Simulation summary

## HfSiGe2O8 (space group P-1), P-1 order with 50% unlike pairs
mBEEF results
remark: doubtful: it includes the strain energy of another functional's geometry
energy relative to the C2/m order with 67% unlike pairs: 15.66 meV/atom

## Na3VTe4 (space group P-43m, no. 215)
PBEsol results
formation energy: -0.45 eV/atom

## Al3S2 (space group R-3m, no. 166)
HSE06 results
formation energy: -0.39 eV/atom

## Sr2NiI (space group P2_1/m, no. 11)
PBEsol results
formation energy: -0.73 eV/atom

## Rb2PbI4 (space group C2/m, no. 12)
PBEsol results
volume: 43.8 Å³/atom

## Cs2MoI3Br3 (space group P-3m1), +2% biaxial strain in the (0001) plane
PBEsol results
density of states within about 0.4 eV of the Fermi level: 0.424 states/eV per atom
spin polarisation near the Fermi level: 91.78 %
largest spin moment on one atom: 1.638 μB
energy relative to the unstrained cell: 2.763 meV/atom
mean in-plane stress, positive in tension: 0.581 GPa

## LaY3Si4 (space group Cm), Cm order with 44% unlike pairs
r2SCAN results
formation energy: -0.84 eV/atom

## MoVGaC (space group P-3m1, no. 164)
LDA results
computed band gap: 0.00 eV

## ZnAl2GeO6 (space group P-3m1)
HSE06+D3(BJ) results
computed smallest direct gap: 0.638 eV

## Ag3In2Sn2 (space group I4mm), +1% biaxial strain in the (001) plane
PBEsol results
strain normal to the (001) plane: -1.695 %

## Mo3Rh (space group Pm-3n, no. 223)
r2SCAN results
density of states within about 0.2 eV of the Fermi level: 1.255 states/eV per atom
shear modulus (Hill average): 104.3 GPa
Young's modulus (Hill average): 278.2 GPa
elastic constant C11: 510.3 GPa
elastic constant C12: 164.2 GPa
elastic constant C44: 73.33 GPa

## RuInO4 (space group P2_1/c, no. 14)
vdW-DF-cx results
computed band gap: 0.00 eV

## SiGeS4 (space group I-4), -2% biaxial strain in the (100) plane
HSE06 results
remark: doubtful
hole mass (harmonic mean over directions): 1.112 m_e

## Fe5BGe2 (space group I4/mcm)
PBEsol results
lattice constant a: 8.820 Å
lattice constant c: 4.470 Å
density: 8.315 g/cm³
mean distance to the nearest neighbour: 2.226 Å
shortest distance from Fe to its first shell of neighbours: 2.173 Å
longest distance from Fe to its first shell of neighbours: 2.364 Å

## CoNi5 (space group P-62m), +2% biaxial strain in the (0001) plane
EAM (force field) results
volume: 11.3 Å³/atom

## Pb4GaTaO8 (space group Cmmm, no. 65)
PBEsol results
volume: 14.2 Å³/atom

## TaV2Cr4Mo (space group Pmmm)
PBEsol results
computed band gap: 0.00 eV

## TaNbNi (space group P4/nmm, no. 129)
r2SCAN results
formation energy: -0.13 eV/atom

## Ca3GeO (space group Imma, no. 74), +0.75% uniaxial strain along [010]
PBEsol results
volume: 20.5 Å³/atom
observed: unstrained Ca3GeO (Pm-3m): volume = 21.14 Å³/atom (diffraction)

## Mg2C3 (space group Pnnm, no. 58), at 3 GPa
HSE06 results
mean electron effective mass: 0.44 m_e

## SrMgAg2Au3 (space group C2, no. 5), on the lattice of CaMgAg2Au3
PBEsol results
density of states within about 0.2 eV of the Fermi level: 0.342 states/eV per atom
shear modulus (Hill average): 32.60 GPa
Young's modulus (Hill average): 88.81 GPa
Poisson's ratio (Hill average): 0.362
longitudinal speed of sound in a polycrystal: 3.627 km/s
transverse speed of sound in a polycrystal: 1.685 km/s

## Hf2Cu2GaSiAs2 (space group P-4m2, no. 115)
HISS results
density of states within about 0.2 eV of the Fermi level: 0.161 states/eV per atom

## AgMoP2S6 (space group P2/c, no. 13)
rev-vdW-DF2 results
volume: 19.8 Å³/atom

## LiZnSeH (space group R-3m)
LDA results
remark: doubtful: it relaxed to a cell whose proportions differ from the given one's by over 8%
computed smallest direct gap: 1.972 eV